Simulation summary

We ran r²SCAN+U on PbCu₂Ge₂O₇ (space group Cmcm, No. 63) and found that its largest atomic moment is 0.68 μB, its magnetisation is 0.00 T and its lead of parallel spins over the best other order is -22 meV per magnetic atom.

In experiments on FeWO4 (P2/c), the ordered moment is 4.75 μB (for Fe, at 30 K, by neutron diffraction, on a powder). We ran r²SCAN+U on wolframite-type iron tungstate and found that its largest atomic moment is 3.45 μB, its magnetisation is 0.00 T and its lead of parallel spins over the best other order is -5 meV per magnetic atom.

We ran r2SCAN on HfNb₂VC₃N (space group P4/mmm, No. 123) and found that its largest atomic moment is 1.03 μB, its magnetisation is 0.00 T, its size of the spin polarisation at Fermi level is 0.00 % and its lead of parallel spins over the best other order is -72.5 meV per magnetic atom.

When CaMnSiS4 (space group P21) is calculated with r2SCAN, the largest atomic moment is 4.30 μB, the magnetisation is 0.00 T and the lead of parallel spins over the best other order is -23.5 meV per magnetic atom.

We ran r2SCAN on LiVO2 (space group I41/amd) (remark: the magnetic order is undecided) and found that its largest atomic moment is 1.42 μB, its magnetisation is 0.00 T and its size of the spin polarisation at Fermi level is 0.00 %.

When Mn6Sb2S9 (space group P-31m) is calculated with r²SCAN+rVV10, the largest atomic moment is 4.28 μB, the magnetisation is 0.00 T and the lead of parallel spins over the best other order is -63 meV per magnetic atom.

When MnCoRuSb (space group F-43m) is calculated with r2SCAN, the largest atomic moment is 3.62 μB, the magnetisation is 1.02 T, the size of the spin polarisation at Fermi level is 87 % and the lead of parallel spins over the best other order is 165 meV per magnetic atom.

We ran r2SCAN on Ni₂Co₃O₉ (space group P1̄, No. 2) and found that its largest atomic moment is 0.87 μB, its magnetisation is 0.10 T, its size of the spin polarisation at Fermi level is 100 % and its lead of parallel spins over the best other order is -21 meV per magnetic atom.

We ran r²SCAN+U on Ca₂FeOsO₆ (space group P2₁, No. 4) and found that its largest atomic moment is 3.85 μB, its magnetisation is 0.00 T and its lead of parallel spins over the best other order is -227 meV per magnetic atom.

When Cr₅PoTe₄ (space group I4/m, No. 87) is calculated with r2SCAN, the largest atomic moment is 3.89 μB, the magnetisation is 0.97 T, the size of the spin polarisation at Fermi level is 100 % and the lead of parallel spins over the best other order is 49 meV per magnetic atom.

We ran r2SCAN on Hf3CoRh2Bi3 (space group Pnma) and found that its largest atomic moment is 1.09 μB, its magnetisation is 0.00 T, its size of the spin polarisation at Fermi level is 0.00 % and its lead of parallel spins over the best other order is -11 meV per magnetic atom.

When Cr₂BeSi₃ (space group P3₁12, No. 151) is calculated with r2SCAN, the largest atomic moment is 1.01 μB, the magnetisation is 0.27 T, the size of the spin polarisation at Fermi level is 14 % and the lead of parallel spins over the best other order is 12 meV per magnetic atom.

When technetium tetrafluoride (TcF₄) (space group I4/mmm, No. 139) is calculated with optB86b-vdW, the largest atomic moment is 1.48 μB, the magnetisation is 0.00 T and the lead of parallel spins over the best other order is -130 meV per magnetic atom.

When Mn₂Al₉C₅N (space group P3m1, No. 156) is calculated with r2SCAN, the largest atomic moment is 4.01 μB, the magnetisation is 0.00 T, the size of the spin polarisation at Fermi level is 0.00 % and the lead of parallel spins over the best other order is -81 meV per magnetic atom.

When CoPt₂ (space group Cmcm, No. 63) is calculated with r2SCAN, the largest atomic moment is 2.27 μB, the magnetisation is 0.80 T, the size of the spin polarisation at Fermi level is 52 % and the lead of parallel spins over the best other order is 25 meV per magnetic atom.

We ran r²SCAN+U on Ni₂Al₂Ge₂O₉ (space group P3̄c1, No. 165) and found that its largest atomic moment is 1.66 μB, its magnetisation is 0.00 T and its lead of parallel spins over the best other order is -4 meV per magnetic atom.

When TiTaO4 (space group Pc) is calculated with r²SCAN+U, the largest atomic moment is 0.68 μB, the magnetisation is 0.00 T and the lead of parallel spins over the best other order is -1.8 meV per magnetic atom.

We ran r²SCAN+rVV10 on Ni3W4S8Br6 (space group P312) (remark: the magnetic order is undecided) and found that its largest atomic moment is 1.54 μB, its magnetisation is 0.16 T and its lead of parallel spins over the best other order is 0.0 meV per magnetic atom.

When Cu(BF₄)F (space group Pnma, No. 62) is calculated with r²SCAN+U+rVV10, the largest atomic moment is 0.81 μB, the magnetisation is 0.00 T and the lead of parallel spins over the best other order is -19 meV per magnetic atom.

We ran r²SCAN+U on MgNi₃CoO₈ (space group P1̄, No. 2) and found that its largest atomic moment is 0.92 μB, its magnetisation is 0.09 T and its lead of parallel spins over the best other order is 214.5 meV per magnetic atom.

When TiGeVO₆ (space group P4₂nm, No. 102) is calculated with r²SCAN+U, the largest atomic moment is 0.81 μB, the magnetisation is 0.00 T and the lead of parallel spins over the best other order is -5 meV per magnetic atom.

When FeBeB (space group Cmcm, No. 63) is calculated with r2SCAN, the largest atomic moment is 1.57 μB and the size of the spin polarisation at Fermi level is 0.00 %.

When Sc₃Ti₃Fe₅Cu₃Sn₄Sb₂ (space group P3m1, No. 156) is calculated with r2SCAN, the largest atomic moment is 2.18 μB, the magnetisation is 0.00 T, the size of the spin polarisation at Fermi level is 0.00 % and the lead of parallel spins over the best other order is -16.9 meV per magnetic atom.

We ran r2SCAN on Mg₂IrTcO₆ (space group R3, No. 146) and found that its largest atomic moment is 1.48 μB, its magnetisation is 0.22 T, its size of the spin polarisation at Fermi level is 100 % and its lead of parallel spins over the best other order is 12 meV per magnetic atom.

When Be₂Mn₂Al₃Rh₅Se₁₆ (space group P2/m, No. 10) is calculated with r2SCAN, the largest atomic moment is 4.17 μB and the lead of parallel spins over the best other order is -19 meV per magnetic atom.

When Co₂NbSb (space group Fm3̄m, No. 225) is calculated with r2SCAN, the largest atomic moment is 1.36 μB, the magnetisation is 0.00 T, the size of the spin polarisation at Fermi level is 0.00 % and the lead of parallel spins over the best other order is -56 meV per magnetic atom.

We ran r2SCAN on LiCuF₄ (space group P2₁/c, No. 14) and found that its largest atomic moment is 1.16 μB, its magnetisation is 0.00 T and its lead of parallel spins over the best other order is -103 meV per magnetic atom.

We ran r²SCAN+U on NiTcO3 (space group R-3) (remark: the magnetic order is undecided) and found that its largest atomic moment is 1.64 μB, its magnetisation is 0.00 T and its lead of parallel spins over the best other order is -175 meV per magnetic atom.

We ran r2SCAN on AlReO₄ (space group Cmmm, No. 65) and found that its largest atomic moment is 0.25 μB, its magnetisation is 0.00 T, its size of the spin polarisation at Fermi level is 0.00 % and its lead of parallel spins over the best other order is -366 meV per magnetic atom.

We ran r²SCAN+U on MnFe₂O₅ (space group C2/c, No. 15) and found that its largest atomic moment is 3.83 μB, its magnetisation is 0.00 T and its lead of parallel spins over the best other order is -120 meV per magnetic atom.

When Sc2FeC2 (space group I4/mmm) is calculated with r2SCAN, the largest atomic moment is 2.71 μB, the magnetisation is 0.00 T, the size of the spin polarisation at Fermi level is 0.00 % and the lead of parallel spins over the best other order is -57 meV per magnetic atom.

We ran r²SCAN+rVV10 on TiNbS4 (space group P63/mmc) and found that its largest atomic moment is 0.42 μB, its magnetisation is 0.00 T, its size of the spin polarisation at Fermi level is 0.00 % and its lead of parallel spins over the best other order is -10 meV per magnetic atom.